Calculated properties

[SOGGA] ordered HgGe0.5Si0.5As2 [I-4, No. 82], ε_[001] = +1%, uniaxial: V/N = 24.3 Å³/atom
[r2SCAN+SOC] Ag2 As1 Bi1 O6 [C2, No. 5], ε_[100] = +2.4%, uniaxial: V/N = 13.8 Å³/atom
[PET-OMAD-S (machine-learned potential)] Ta2RuCN2 [Pm]: V/N = 11.2 Å³/atom
[SevenNet-0 (machine-learned potential)] ZrCrGe [I4/mmm]: V/N = 16.3 Å³/atom
[MACE-MPA-0 (machine-learned potential)] As1 Ba2 La1 O6 [C2/m, No. 12]: V/N = 15.3 Å³/atom
[PET-OMat-S (machine-learned potential)] Mg1 Pd1 Pt4 Sb1 [P4/mmm, No. 123]: V/N = 17.3 Å³/atom
[BEEF-vdW] Al2 Sc1 [P63/mmc, No. 194]: V/N = 18.1 Å³/atom
[LDA] Mo6AlSn [Pm-3]: V/N = 15.3 Å³/atom
[PBEsol] Co3PtN [Pm-3m], -1% biaxial strain in the (001) plane: V/N = 10.4 Å³/atom
[PET-OMat-S (machine-learned potential)] Hf2 Pd1 Si2 [Immm, No. 71], pressurized to 1.5 GPa: V/N = 16.6 Å³/atom
[PET-OMat-S (machine-learned potential)] C2 Ta2 V1 [R-3m, No. 166]: V/N = 12.0 Å³/atom
[SevenNet-l3i5 (machine-learned potential)] C1 Nb1 Ru1 W1 [P-6m2, No. 187]: V/N = 13.5 Å³/atom
[r²SCAN] Ag1 Bi1 O1 Te1 [P4/nmm, No. 129]: V/N = 21.2 Å³/atom
[PET-MAD-S 1.6 (machine-learned potential)] NaCl-type gallium arsenide: V/N = 18.9 Å³/atom; vs observed: GaAs (F-43m): volume = 22.59 Å³/atom (diffraction)
[r²SCAN] SnSiO4 [I-4]: V/N = 17.9 Å³/atom
[rev-vdW-DF2] cubic cadmium fluoride: V/N = 13.3 Å³/atom; vs observed: volume = 13.03 Å³/atom (diffraction)
[rVV10] nitrous oxide [Pnma, No. 62], pressurized to 4 GPa: V/N = 11.9 Å³/atom
[r²SCAN] Ga2 O6 Zn3 [R3m, No. 160]: V/N = 11.0 Å³/atom
[HSE06+D3(BJ)] Br1 F1 I1 Sc1 [R3m, No. 160]: V/N = 22.2 Å³/atom
[PBEsol] CaSn2 [P-3m1], +1.5% uniaxial strain along [11-20]: V/N = 29.4 Å³/atom
[HSE06] Al1 Ca3 O1 [Pm-3m, No. 221]: V/N = 22.6 Å³/atom
[vdW-DF3-opt1] A7 P [R-3m]: V/N = 16.1 Å³/atom; vs observed: P (Cmce): volume = 19.03 Å³/atom (293 K, diffraction)
[r²SCAN] B4 P3 Sb1 [Amm2, No. 38], ε_[100] = +1.5%, uniaxial: V/N = 13.3 Å³/atom
[PET-MAD-S 1.6 (machine-learned potential)] Ag5 Bi2 Cs1 [P3m1, No. 156]: V/N = 28.7 Å³/atom
[HSE06] NaLa2AgTe4 [P2/m]: V/N = 33.1 Å³/atom
[LAK] Al1 Ga3 N3 P1 [P3m1, No. 156]: V/N = 13.6 Å³/atom
[r2SCAN+SOC] Cu8 Ru1 [I4/mmm, No. 139]: V/N = 11.8 Å³/atom
[PBEsol] C1 In1 Pt3 [Pm-3m, No. 221]: V/N = 14.8 Å³/atom
[r²SCAN] TaIrTiAl [F-43m] (remark: not the ground state): V/N = 15.7 Å³/atom
[rev-vdW-DF2] Rb2CdF2I2 [I4/mmm], -1% biaxial strain in the (001) plane: V/N = 28.5 Å³/atom
[r²SCAN] CuNiSn4 [R-3m]: V/N = 21.0 Å³/atom
[PBEsol] ordered In0.5Al0.5P [I-42d, No. 122], biaxially strained by +1.5% in the (001) plane: V/N = 23.0 Å³/atom